Computed values

| formula | space group | system | measured | theory | remark | result |
|---|---|---|---|---|---|---|
| CsCa2O6I | R3 | - | - | SevenNet-0 (machine-learned potential) | - | single-crystal elastic constant C44 25.66 GPa; maximum zone-centre vibrational frequency of the computational cell 662.5 cm⁻¹; ν_H 0.312; polycrystalline longitudinal sound velocity 4.901 km s⁻¹; v_t (polycrystal) 2.561 km s⁻¹; Debye temperature Θ_D from the average sound velocity 334.8 K |
| Li4Al3GaSe8 | I-4m2 | - | - | HSE12 | doubtful: it includes the strain energy of another functional's geometry | mixing energy relative to LiGaSe2 and LiAlSe2 in the P-4m2 structure 0.124 meV/atom |
| L12 TiCo3 | - | point defect Mg_Ti, 1 in 8 | - | DFT (PBEsol) | - | average distance from the dopant site to its 12 nearest neighbors 2.534 Å |
| Mn2CoAl | F-43m | point defect Cu_Co, 25% Cu | - | r2SCANh | - | calculated HOMO-LUMO energy gap ΔE_HL 0.000 eV; total magnetization of the cell 34 Bohr magnetons; maximum atom-resolved spin moment 3.911 Bohr magnetons |
| YSc4AlN6 | Cm | neutral N vacancy (next to 2 Al and 4 Sc), 24-atom cell, from the pure elements | - | DFT (PBEsol) | - | formation energy 3.2 eV |
| LaCu2GeSi | I4mm | - | - | HISS | - | DOS within ~0.4 eV of E_F 0.216 states/eV per atom |
| Ni5Ge3 | P63/mcm | neutral point defect V_Ni (5-fold site), 32-atom cell | - | MS-B86bl | - | DOS within ~0.4 eV of E_F 0.411 states/eV per atom |
| Ca3Ga5 | P21/m | Zn substituting for Ga (site 1 of 3), 1 in 20 | - | WC | - | DOS within ~0.4 eV of E_F 0.335 states/eV per atom |
| Li2NiO6I | R3 | point defect Cu_Ni, 1 in 4 | - | hybrid DFT (HSE06) | doubtful: it includes the strain energy of another functional's geometry | substitution energy E_sub 0.5 eV |
| AuCu2Zn | I4/mmm | (100) facet, 7.5 Å film | - | hybrid DFT (HSE06) | doubtful: the k-mesh, or the interpolation on it, may be too coarse | DOS within ~0.2 eV of E_F 0.261 states/eV per atom |
| RhGa4 | P-421c | (001) surface, 13.0 Å film | - | hybrid DFT (HSE06) | - | workfunction 4.5 eV |
| Ca4PdN2 | Cmcm | point defect Sr_Ca (4-fold site), 1 in 16 | - | r2SCAN+SOC | doubtful: it includes the strain energy of another functional's geometry | substitution energy E_sub 0.2 eV |
| Fe (elemental iron) | Fm-3m | (111) facet, 7.9 Å film | bulk Fe (Im-3m): band gap 0 eV (a metal, no gap) | DFT (PBEsol) | - | calculated energy gap 0.0 eV |
| La2ZnSi | P21/m | neutral C interstitial, 32-atom cell | - | r2SCAN+rVV10 | - | DOS within ~0.4 eV of E_F 0.810 states/eV per atom |
| Sc4ZrAg | P4/mmm | (101) surface, 9.3 Å film | - | DFT (PBEsol) | - | surface energy γ 1.5 J/m² |
| W2RuNi | P4/mmm | point defect Cu_Ru, 1 in 8 | - | r2SCAN+SOC | - | substitution energy E_sub 1.0 eV |